{"formula": "Hf2Pt9Ga", "sg": "P4/mmm", "case": "neutral Hf vacancy defect (v_Hf), 24-atom cell", "xc": "PBEsol", "density of states within about 0.4 eV of the Fermi level [states/eV per atom]": 0.632}
{"formula": "ordered Hg0.4Zn0.6Se", "sg": "Imm2", "case": "(1 0 0)-oriented surface, 4.1 Å film", "xc": "PBEsol", "surface energy [J/m2]": 0.3}
{"formula": "CrCu7", "sg": "Fm-3m", "case": "neutral Cu-on-Cr antisite, 32-atom cell", "xc": "r2SCAN+rVV10", "density of states within about 0.4 eV of the Fermi level [states/eV per atom]": 0.323, "spin polarisation near the Fermi level [%]": -7.43, "net spin moment of the cell [μB]": 12.6, "largest spin moment on one atom [μB]": 3.526}
{"formula": "Pt2NiCuAl6", "sg": "P3m1", "case": "Ge incorporated on the Al sublattice (Ge_Al) (next to 3 Cu and 3 Pt), 1 in 24", "xc": "BEEF-vdW", "substitution energy [eV]": 1.3}
{"formula": "M'-YTaO4", "sg": "P2/c", "xc": "GW (G0W0@HSE06)", "calculated widest gap near the Fermi level [eV]": 6.339, "calculated gap between filled and empty levels [eV]": 6.339, "measured": "band gap 5.1 eV (powder, absorption edge and luminescence excitation)"}
{"formula": "Sc4NiCu3", "sg": "P4/mmm", "xc": "HSE06", "density of states within about 0.4 eV of the Fermi level [states/eV per atom]": 0.572}
{"formula": "CsAuF6", "sg": "R-3", "case": "(11-20) surface, 11.9 Å film", "xc": "HSE06", "electron affinity [eV]": 5.8}
{"formula": "Ti2Mo4Si5", "sg": "C2/c", "case": "neutral Ti on the Si site (Ti_Si) (next to 4 Mo, 2 Si and 4 Ti), 44-atom cell, from the pure elements", "xc": "r2SCAN+SOC", "formation energy [eV]": 1.8}